PBEsol run on SrTi2Bi2O [P4/mmm] finished: volume = 22.3 Å³/atom
r2SCAN+rVV10 run on (102) CaGdMg2 surface [P4/mmm] finished: surface energy = 0.90 J/m2
HSE06 run on P2-NaCoO2 [P63/mmc] finished: calculated least direct gap = 4.16 eV
G0W0@r2SCAN run on Mg2GeSiN4 [Pmn21], start: r²SCAN finished: excess of the least direct gap over the band gap by G0W0 from r2SCAN = 0.00 eV
r2SCAN+rVV10 run on (0001) GaCrTe3 surface [R-3] finished: surface energy = 0.16 J/m2
r²SCAN run on SrNiZn [Pnma] finished: net magnetic moment = 0.00 μB/atom
HSE06 run on Ag2Nb4O11 [Cc] finished: calculated least direct gap = 3.77 eV, density = 6.11 g/cm³, energy above competing phases = 24 meV/atom; vs expt.: Ag2Nb4O11 (R3c): smallest direct gap = 3.3 eV (powder, UV-visible diffuse reflectance)
r2SCAN+U run on NiCr2O4 [Imma] finished: bulk modulus = 192 GPa; vs expt.: NiCr2O4 (I41/amd): bulk modulus = 183 GPa (powder, 300 K, synchrotron XRD in helium-loaded diamond-anvil cell)
r²SCAN run on (110) MgAg3Al surface [P4/mmm] (remark: on (110), next to Ag and Mg) finished: barrier to splitting gaseous H2 in r2SCAN = 0.812 eV, transition-state energy for splitting H2 in r2SCAN = 0.81 eV
r²SCAN run on Sc3SiC [Pm-3m] finished: bulk modulus = 114 GPa
r²SCAN run on wurtz-stannite Ag2HgGeS4 [Pmn21] finished: shear modulus = 15 GPa, Young's modulus = 42 GPa
r²SCAN run on (01-1) Sc4Hf3O12 surface [P-1] finished: surface energy = 1.21 J/m2